| compound | symmetry | system | functional | formation energy per atom [eV per atom] | experimental value |
|---|---|---|---|---|---|
| Al₇GaZn₁₆Ag₈O₃₂ | I4̄2m, No. 121 | - | r2SCANh | -1.8 | - |
| potassium hexafluorohafnate (K₂HfF₆) | Fm3̄m, No. 225 | - | r2SCAN meta-GGA | -3.6 | - |
| PbPd₆Mg | P4/mmm, No. 123 | - | r2SCAN meta-GGA | -0.4 | - |
| Mn13Ge2 | P-1 | - | DFT (PBEsol) | 0.0 | - |
| TiRb₂P₂ | Ibam, No. 72 | - | optB86b-vdW | -0.7 | - |
| MoZrN | P4/nmm, No. 129 | - | OFR2 | -1.3 | - |
| Ni₂Y₄C₅ | Pmm2, No. 25 | - | r2SCAN meta-GGA | -0.5 | - |
| NiOsSb4 | P2/m | - | r2SCAN meta-GGA | -0.1 | - |
| TaTi₅N₆ | C2/m, No. 12 | - | r2SCAN+rVV10 | -1.9 | - |
| GaTmSr₂Se₅ | Cmc2₁, No. 36 | - | r2SCAN+rVV10 | -1.9 | - |
| Zn₁₂Mg₃SrSe₁₆ | I4̄m2, No. 119 | - | r2SCANh | -1.1 | - |
| Ni₂ZrB₂ | I4/mmm, No. 139 | - | r2SCAN meta-GGA | -0.7 | - |
| Pt₃La | Pm3̄m, No. 221 | - | r2SCAN meta-GGA | -0.9 | - |
| Zn₆Au₄Ba | P6̄m2, No. 187 | - | r2SCAN meta-GGA | -0.4 | - |
| L12 Pd₃Ti | - | - | r2SCAN meta-GGA | -0.6 | Pd3Ti (P63/mmc): formation enthalpy = -260 kJ/mol (powder, direct synthesis calorimetry) |
| rock-salt zirconium nitride | Fm3̄m, No. 225 | spin polarisation off | r2SCAN meta-GGA | -1.9 | ZrN (Fm-3m): formation enthalpy = -365.3 kJ/mol (298.15 K) |
| Y3SnN2 | P63/mmc | - | r2SCAN+rVV10 | -1.6 | - |
| WSn₇Zn₈Cu₁₆S₃₂ | Cm, No. 8 | - | r2SCANh | -0.6 | - |
| sulvanite VCu₃S₄ | - | - | r2SCAN meta-GGA | -0.7 | - |
| CuIr₂Tb₂ | Immm, No. 71 | - | r2SCAN meta-GGA | -0.7 | - |
| B2 iron monoaluminide | - | spin polarisation off | r2SCAN meta-GGA | -0.1 | FeAl (B2, Pm-3m): formation enthalpy = -50 kJ/mol |
| BiGdSrBaO₆ | P1̄, No. 2 | - | r2SCAN+rVV10 | -2.7 | - |
| MgLa₆Si₂ | P6̄2m, No. 189 | - | r2SCAN meta-GGA | -0.4 | - |
| Ca2Ni6SiC | R-3m | - | r2SCAN meta-GGA | -0.3 | - |
| AlZn₂CuSe₄ | I4̄, No. 82 | - | r2SCAN meta-GGA | -0.8 | - |
| FeCo4Ni8 | C2/m | - | r2SCAN meta-GGA | 0.0 | - |
| Ti₃CrTe₈ | R3̄m, No. 166 | - | r2SCAN+rVV10 | -0.7 | - |
| Hg₂MgY | Fm3̄m, No. 225 | - | r2SCAN meta-GGA | -0.5 | - |
| HfNb3Al2C2 | P3m1 | - | r2SCAN meta-GGA | -0.6 | - |
| Al₁₈Cr₁₈V₁₈C₁₇ | P3̄m1, No. 164 | spin polarisation off | r2SCAN meta-GGA | -0.3 | - |
| Zn₄Pt₂Ca | P4₂/mnm, No. 136 | - | r2SCAN meta-GGA | -0.7 | - |
| PtRb₂C₂ | P3̄m1, No. 164 | - | r2SCAN+rVV10 | -0.1 | - |